DFT results

crystal & space group & case & method & remark & result & measured \\
\hline
GeSi$_{2}$N$_{4}$ & Pm & (100) in-plane biaxial strain of -0.8% & DFT-PBE & - & longest distance from Ge to its first shell of neighbours 1.869 Å; strain normal to the (100) plane 0.614 % & - \\
Sn$_{2}$Si$_{4}$C$_{5}$Ge & Cm & - & PET-OMAD-S (machine-learned potential) & - & shear modulus (Hill average) 98.78 GPa; Young's modulus (Hill average) 243.2 GPa; Poisson's ratio (Hill average) 0.231; Vickers hardness (empirical estimate) 14.91 GPa; longitudinal speed of sound in a polycrystal 7.573 km/s; transverse speed of sound in a polycrystal 4.479 km/s & - \\
In$_{3}$AsSb$_{2}$ & P3m1 & - & MACE-MPA-0 (machine-learned potential) & - & formation energy -0.1 eV per atom & - \\
sodium plumbite & C2/c & - & revPBE & doubtful & hole mass (harmonic mean over directions) 6.226 m_e & - \\
SnTiPb$_{2}$O$_{6}$ & Pmm2 & pressure: 4 GPa & DFT-PBEsol & - & hole mass (harmonic mean over directions) 0.534 m_e & - \\
Pt$_{3}$LaB & P6/mmm & - & DFT-r2SCAN & - & lattice constant a 5.451 Å; lattice constant c 6.833 Å; density 13.88 g/cm³; mean distance to the nearest neighbour 2.426 Å; shortest distance from Pt to its first shell of neighbours 2.229 Å; longest distance from Pt to its first shell of neighbours 2.229 Å & - \\
Hf2Zr3S10 & - & sheet, -2.4% biaxial strain in its plane & PET-MAD-S 1.6 (machine-learned potential) & - & lowest optical phonon at the zone centre (negative if imaginary) 24.60 cm⁻¹ & - \\
Ag$_{3}$Mn$_{2}$La & P6/mmm & - & MACE-MPA-0 (machine-learned potential) & - & shear modulus (Hill average) 35.12 GPa; Young's modulus (Hill average) 90.28 GPa; elastic constant C11 101.8 GPa; elastic constant C12 41.60 GPa; elastic constant C13 53.28 GPa; elastic constant C33 144.2 GPa & - \\
θ-alumina & - & - & CHGNet 0.3.0+D3(BJ) (machine-learned potential) & - & volume 9 Å³ per atom & volume = 9.37 Å³/atom (diffraction) \\
MnHg2S3 & I-4m2 & +0.5% biaxial strain in the (100) plane & DFT-PBEsol & - & net magnetic moment 0.0 μB per atom & - \\
Zn$_{4}$P$_{3}$ & R$\bar{3}$m & - & rev-vdW-DF2 & - & volume 17 Å³ per atom & - \\
GaYN2 & P3m1 & - & PET-OMAD-S (machine-learned potential) & - & bulk modulus 127 GPa & - \\